Simulation summary

CaIn2PbI5Br (P1) by HSE06 -> volume 44 Å³/atom
SiSe2 (I-42d) by rev-vdW-DF2 -> volume 26 Å³/atom; vs experiment: SiSe2 (Ibam): volume 28.28 Å³/atom (diffraction)
AgNb2B6 (P6/mmm) by LDA -> volume 9 Å³/atom
ZnGePAs (R3m) by PET-OMat-S (machine-learned potential) -> volume 22 Å³/atom